Calculated properties

At the HSE06 hybrid DFT level, Ca2CoNi3 (C2/m) shows a net moment of 0.1 μB per atom.
At the DFT (PBEsol) level, BeCd3TeS3 (Amm2) (remark: doubtful: two programs disagree under PBEsol) shows a volume of 24 Å³ per atom.
At the DFT (PBEsol) level, TiPdGe (P-6m2) shows a longitudinal speed of sound in a polycrystal of 5.510 km/s, a transverse speed of sound in a polycrystal of 2.812 km/s and an elastic Debye temperature of 379.9 K.
According to r2SCAN+D3(BJ), HfTiSnS6 (R-3) has a volume of 22 Å³ per atom.
In experiments on SO2 (Aea2), a = 6.07, b = 5.94, c = 6.14 Å (143 K, diffraction, on the paper's own axes). At the r2SCAN+D3(BJ) level, sulfur(IV) oxide (SO2) (Aea2) (remark: doubtful) shows a lattice constant b of 5.779 Å.
At the r2SCAN meta-GGA level, La4RhAg3 (Pmm2) (-0.75% biaxial strain in the (100) plane) shows a theoretical band gap of 0.0 eV.
At the DFT-LDA level, Cd5Zn2Se3Te4 (R3m) (remark: doubtful: the gap is so narrow that the bands may be crossed or inverted) shows a theoretical smallest direct gap of 0.086 eV.
At the DFT (PBEsol) level, Mg6MnAs2 (P-62m) (+0.75% uniaxial strain along [0001]) shows a net moment of 0.4 μB per atom.
According to HSE06 hybrid DFT, beta-SnSe (Cmcm) (-3% biaxial strain in the (001) plane) has a mean electron mass of 0.16 electron masses.
At the BLYP level, L10 VIr (P4/mmm) shows a bulk modulus of 244 GPa.
At the WC level, Co3Cu3Sn2 (Pmmm) shows a density of states within about 0.2 eV of the Fermi level of 1.031 states/eV per atom, a spin polarisation near the Fermi level of -45.72 % and a largest spin moment on one atom of 0.917 μB.
At the HSE06 hybrid DFT level, AsOF (P4_12_12) shows a theoretical smallest direct gap of 3.686 eV.
At the r2SCAN+D3(BJ) level, C4O2Se4 (P21/c) (+1.5% biaxial strain in the (010) plane, other dimensions held) shows a mean electron mass of 2.39 electron masses.
According to DFT-LDA, Rb2TcF6 (P-3m1) (remark: doubtful: the average over energy may be far from the value at the Fermi level itself, and can even change the other way) has a density of states within about 0.2 eV of the Fermi level of 1.769 states/eV per atom.
According to MACE-MPA-0 (machine-learned potential), LiHfCoGe (F-43m) (on the lattice of LiHfIrGe) has a shear modulus (Hill average) of 46.31 GPa, a Young's modulus (Hill average) of 113.5 GPa, an elastic constant C11 of 99.26 GPa, an elastic constant C12 of 53.59 GPa, an elastic constant C44 of 74.09 GPa and a Poisson's ratio (Hill average) of 0.225.
At the HSE06 hybrid DFT level, Ti2CoNiSi2 (R3m) shows a density of states within about 0.2 eV of the Fermi level of 0.518 states/eV per atom.
At the TASK level, YTaN2O (P4mm) (at 5 GPa) shows a hole mass (harmonic mean over directions) of 0.466 m_e.
According to rVV10, germanium(IV) selenide (GeSe2) (I-42d) (+2.4% biaxial strain in the (001) plane) (remark: doubtful: it relaxed to a cell whose proportions differ from the given one's by over 8%) has a mean electron mass of 0.54 electron masses.
According to PET-OMAD-S (machine-learned potential), Mg4SSe3 (Amm2) has a volume of 25 Å³ per atom.
At the DFT (PBEsol) level, KAgHgS2 (C2/m) shows a mean electron mass of 0.15 electron masses.
According to HSEsol, LaCu2Ga2 (P4/nmm) (on the lattice of LaIr2Ga2) has a theoretical band gap of 0.0 eV.
According to r2SCAN meta-GGA, Co3Ru2 (P4/mmm) has a net moment of 1.1 μB per atom.
According to mBEEF, W2NiPt (I4/mmm) has a theoretical band gap of 0.0 eV.
At the vdW-DF2 level, CrGaF6 (P3) (remark: doubtful: it includes the strain energy of another functional's geometry) shows an energy of formation of -2.8 eV per atom.